Calculated properties

DFT-PBEsol predicts that rock-salt InN (biaxially strained by +0.75% in the (001) plane) has a D_calc of 8.437 g cm⁻³, a mean nearest-neighbour distance of 2.310 angstrom, a d_min(In–first shell) of 2.310 angstrom, a longest In bond length in the first coordination shell of 2.343 angstrom and an ε_⊥ (normal to the (001) plane) of -0.644 %. Experimentally, unstrained InN (P63mc) has a density of 7 g/cm³.
DFT-PBE predicts that C49-TiSi₂ has a D_calc of 4.017 g cm⁻³, a mean nearest-neighbour distance of 2.503 angstrom, a lattice parameter a of 3.547 angstrom, a lattice constant b of 13.56 angstrom, a c of 3.578 angstrom and a ⟨d_NN⟩ (Ti site, 10-fold coordination) of 2.669 angstrom. As measured, it has a density of 3.85 g/cm³ (C49, X-ray). As measured, TiSi2 (Cmcm) has a = 3.55, b = 13.49, c = 3.55 Å (film, X-ray diffraction, on the paper's own axes).
DFT-PBEsol predicts that Cs₂NaGaCl₆ [P4/mmm, #123] has a D_calc of 3.456 g cm⁻³, a mean nearest-neighbour distance of 2.644 angstrom, a lattice parameter a of 5.151 angstrom, a c of 10.35 angstrom and a ⟨d_NN⟩ (Na site, 4-fold coordination) of 2.575 angstrom.
DFT (r2SCAN) predicts that Zr₇As₄O₈ [P-1, #2] has a D_calc of 5.553 g cm⁻³, a mean nearest-neighbour distance of 2.213 angstrom, a lattice parameter a of 6.544 angstrom, a lattice constant b of 6.863 angstrom, a c of 7.968 angstrom and a ⟨d_NN⟩ (As site, 4-fold coordination) of 2.705 angstrom.
DFT-PBE gives Sc₂Br₃I₃ [P-6, #174] a D_calc of 3.076 g cm⁻³, a mean nearest-neighbour distance of 2.808 angstrom, a lattice parameter a of 10.96 angstrom, a c of 3.682 angstrom and a ⟨d_NN⟩ (Sc site, 9-fold coordination) of 3.252 angstrom.
DFT-PBE predicts that Zn₂TiSnO₆ [C2/m, #12] has a D_calc of 5.185 g cm⁻³, a mean nearest-neighbour distance of 1.956 angstrom, a lattice parameter a of 12.50 angstrom, a lattice constant b of 3.152 angstrom, a c of 6.716 angstrom and an interaxial angle β in the conventional cell of 107.8 degrees.
DFT-PBEsol predicts that LaAlO₃ [P3m1, #156] has a D_calc of 5.466 g cm⁻³, a mean nearest-neighbour distance of 2.046 angstrom, a lattice parameter a of 3.527 angstrom, a c of 6.032 angstrom and a ⟨d_NN⟩ (Al site, 4-fold coordination) of 1.972 angstrom. Measurements on LaAlO3 (pseudocubic perovskite, R-3c) find a density of 6.51 g/cm³ (single crystal, 298 K).
PBE+D3(BJ) gives AuScSSe [Pmm2, #25] a D_calc of 7.388 g cm⁻³, a mean nearest-neighbour distance of 2.526 angstrom, a lattice parameter a of 4.103 angstrom, a lattice constant b of 4.638 angstrom, a c of 4.169 angstrom and a ⟨d_NN⟩ (Sc site, 8-fold coordination) of 2.866 angstrom.